DFT results

When the (10-10) facet of ZnCaGe in P-62m, hexagonal (17.9 Å thin film) is calculated with HISS (remark: doubtful: it includes the strain energy of another functional's geometry), the surface energy is 1.12 J/m².
When a Cl substitutional on N (3-fold site) in Hf3BaN4 in P63/mmc, hexagonal (substituted fraction x = 1/24) is calculated with GGA-PBEsol, the density of states within about 0.4 eV of the Fermi level is 0.274 states/eV per atom.
When LiTaIrAl in F-43m is calculated with GGA-PBEsol (remark: without LO-TO splitting), the highest zone-center phonon is 457 cm⁻¹.
When a Cu substitutional on Mg (12-fold site) in anticotunnite magnesium silicide (substituted fraction x = 1/16) is calculated with SevenNet-l3i5 (machine-learned potential), the substitution energy is -0.15 eV.
We ran r²SCAN on the (110) facet of AuRu4Sc5 in P4/mmm, tetragonal (9.1 Å thin film) and found that its mean distance to the nearest neighbour is 2.702 Å, its distance between the film's outermost nuclei is 7.027 Å and its shortest distance between two atoms is 2.612 Å.
When GaPt2Sc2 in Immm, orthorhombic is calculated with r2SCAN+D3(BJ)-ATM+SOC, the density of states within about 0.4 eV of the Fermi level is 0.602 states/eV per atom.
We ran HISS on a neutral Pd-site vacancy in PdZrSb in Pnma, orthorhombic (24-atom host supercell) and found that its density of states within about 0.4 eV of the Fermi level is 0.358 states/eV per atom.
We ran MACE-MPA-0 (machine-learned potential) on CrMoV2 in Fm-3m, cubic (remark: without LO-TO splitting) and found that its highest zone-center phonon is 264 cm⁻¹.
When B substituting for Cu in La2Cu2O5 in Pbam (1 in 8) is calculated with r²SCAN, the lattice constant a is 5.402 Å, the lattice constant b is 10.61 Å, the lattice constant c is 3.848 Å, the mean distance from the doped site to its 4 nearest neighbours is 1.499 Å and the change in volume per atom is -0.818 %.
We ran HSE06@PBE on the (001) facet of cubic ruthenium diselenide (9.0 Å thin film) and found that its calculated band gap is 1.41 eV. In the lab, bulk RuSe2 (Pa-3) shows an optical gap of 1.0 eV (298 K).
We ran HSE06+D3(BJ) on a sheet of In2Sb4Se4Te5 in Cm (1 layer) and found that its electron affinity is 4.68 eV.
When Hg11CdS12 in Pm, monoclinic is calculated with HSE, the calculated band gap is 0.57 eV.
When sodium scandium diphosphate in C2, monoclinic is calculated with MACE-MPA-0 (machine-learned potential), the volume is 12.2 Å³ per atom. In the lab, NaScP2O7 (P21/c) shows a volume of 13.09 Å³/atom (293 K, diffraction).
When a Ba substitutional on La in CoRu3La2 in R-3m, rhombohedral (substituted fraction x = 1/8) is calculated with r²SCAN, the density of states within about 0.4 eV of the Fermi level is 0.967 states/eV per atom, the spin polarisation near the Fermi level is -21.45 %, the net spin moment of the cell is 4.913 μB and the largest spin moment on one atom is 1.735 μB.
When a neutral In-site vacancy (12-fold site) in In4PtIrSc2 in Amm2, orthorhombic (24-atom cell, chemical potentials of the pure elements) is calculated with r²SCAN, the formation energy is 1.81 eV.
We ran HSE on a neutral Mo-on-Se antisite defect in a sheet of ordered MoSe0.5Te1.5 (36-atom cell, chemical potentials of the pure elements) (remark: doubtful: it includes the strain energy of another functional's geometry) and found that its formation energy is 4.85 eV.
When a neutral Ti vacancy in TiRu2IrCo4 in C2/m (32-atom cell) is calculated with HSE12, the density of states within about 0.4 eV of the Fermi level is 0.324 states/eV per atom, the spin polarisation near the Fermi level is 5.48 % and the largest spin moment on one atom is 2.314 μB.
We ran PBEsol+SOC on a Fe substitutional on Ti (6-fold site) in 413 MAX phase AlTi4N3 (12.5% Fe-doped) (remark: doubtful: the moment doesn't fit the electron count, so bands are partly filled on this k-mesh) and found that its net spin moment of the cell is 3.643 μB, its largest spin moment on one atom is 3.219 μB and its largest orbital moment on one atom, in size is 0.050 μB.
When LuMgNO in P4/mmm, tetragonal is calculated with HSE, the volume is 11.9 Å³ per atom.
We ran HSE on a Nb substitutional on Zr (site 1 of 2) in ordered Hf0.25Zr0.75O2 in C222, orthorhombic (substituted fraction x = 1/12) and found that its calculated widest gap near the Fermi level is 3.694 eV, its calculated gap between filled and empty levels is 1.612 eV, its net spin moment of the cell is 1 μB and its largest spin moment on one atom is 0.573 μB.
We ran GGA-PBEsol on Cd substituting for In (site 5 of 8) in In8PAs3Sb4 in Pmm2 (12.5% Cd) and found that its calculated gap between filled and empty levels is 0.000 eV.
When Ga3ZnIr2Fe4Ru2Ti4 in Fmm2, orthorhombic is calculated with MACE-MPA-0 (machine-learned potential), the transverse speed of sound in a polycrystal is 3.077 km/s and the elastic Debye temperature is 428.8 K.
When neutral Li at an interstitial site in Cd5Mg3S6Se2 in Cm, monoclinic (32-atom cell, chemical potentials of the pure elements) is calculated with r²SCAN, the formation energy is 0.52 eV.
When a neutral N-site vacancy (site 1 of 4) in Zr8CN7 in P4/mmm, tetragonal (32-atom cell, chemical potentials of the pure elements) is calculated with HSE (remark: doubtful: it includes the strain energy of another functional's geometry), the formation energy is 3.48 eV.
We ran GGA-PBEsol on a neutral Sc-on-Au antisite defect in AuCo4Sc in F-43m, cubic (24-atom host supercell) and found that its density of states within about 0.4 eV of the Fermi level is 1.220 states/eV per atom, its spin polarisation near the Fermi level is -63.55 %, its net spin moment of the cell is 20.06 μB and its largest spin moment on one atom is 1.384 μB.
We ran OFR2 on a neutral Hf-on-Y antisite defect in Ir3HfY2 in P4/mmm, tetragonal (24-atom host supercell) and found that its density of states within about 0.4 eV of the Fermi level is 0.561 states/eV per atom.
We ran r²SCAN on the (110) facet of Al2Pt3La in Cmcm, orthorhombic (6.3 Å thin film) and found that its mean distance to the nearest neighbour is 2.532 Å, its distance between the film's outermost nuclei is 5.865 Å and its shortest distance between two atoms is 2.438 Å.
We ran r²SCAN on the (11-20) facet of Ta2Hf2C3 in R3m, rhombohedral (6.4 Å thin film) and found that its work function is 3.43 eV.
When Ta3TeSe5 in Cm, monoclinic is calculated with HSE06+D3(BJ), the volume is 20.9 Å³ per atom.
When a Te substitutional on Se (next to 3 W) in WTaS2Se2 in R3m, rhombohedral (substituted fraction x = 1/8) is calculated with HSE06+D3(BJ), the substitution energy is 0.76 eV.
We ran vdW-DF-C09 on Sc4GeS3 in I4/mmm, tetragonal and found that its calculated band gap is 0.00 eV.
We ran HSE on the (010) facet of BiRh6Mg5 in Cmmm, orthorhombic (6.6 Å thin film) and found that its density of states within about 0.2 eV of the Fermi level is 0.397 states/eV per atom.